Simulation summary

r²SCAN run on A15 V3Pt in Pm-3n, +2% biaxial strain in the (001) plane finished: volume per atom = 14.1 Å³/atom; vs lab value: unstrained V3Pt (Pm-3n): volume 13.89 Å³/atom (diffraction)
DFT-LDA run on Ba2SrSb2 in P-3m1, no. 164 finished: Hill-averaged shear modulus GH = 13.07 GPa, modulus of elasticity (Hill average) = 34.52 GPa, elastic stiffness c11 = 51.47 GPa, elastic stiffness c12 = 29.50 GPa, elastic stiffness c13 = 18.94 GPa, elastic stiffness c33 = 51.76 GPa
GGA-PBEsol run on Cu2InGaS4 in I-42m, no. 121, P = 6 GPa finished: calculated band gap Eg = 0.50 eV
r2SCAN+D3(BJ) run on C8H8N2S2 in C2/c, no. 15, P = 3 GPa finished: electron effective mass m* = 1.21 m_0
MS-PBEl run on FeSi5 in I4/mcm, no. 140 finished: volume per atom = 12.9 Å³/atom
r²SCAN run on Ti3MoGe2 in P-3m1 finished: D_calc = 6.922 g cm⁻³, average nearest-neighbor distance = 2.619 Å, cell length a = 4.479 Å, c-axis lattice parameter = 5.313 Å, ⟨d⟩ from the Ge site to its 14 NNs = 2.946 Å
r2SCAN+rVV10 run on AgPbOBr in P4/nmm, at 3 GPa finished: relative volume variation = -11.83 %
rVV10 run on CH3SiNO in Pnma, no. 62, P = 6 GPa finished: volume per atom = 9.5 Å³/atom
SevenNet-l3i5 (machine-learned potential) run on FeTl5Cd in Ama2, no. 40 (remark: doubtful: it relaxed to a cell whose proportions differ from the given one's by over 8%; without LO-TO splitting) finished: top zone-centre optical mode = 161 1/cm
r²SCAN run on NbPt in Pm-3m, no. 221 finished: volume per atom = 16.9 Å³/atom
G0W0+BSE run on CsLiZrF6 in P312, no. 149, -3% isotropic strain within the (0001) plane finished: lowest direct exciton binding energy = 3.692 eV, lowest dipole-allowed exciton energy = 7.358 eV, 589 nm refractive index with excitonic contributions included = 1.473
GGA-PBEsol run on Hg2PbBi5 in Cm, no. 8, +2.4% biaxial strain parallel to (010), zero out-of-plane strain finished: average nearest-neighbor distance = 3.144 Å, minimum distance from Hg to its nearest neighbors = 3.062 Å, maximum distance from Hg to its first-shell neighbors = 4.015 Å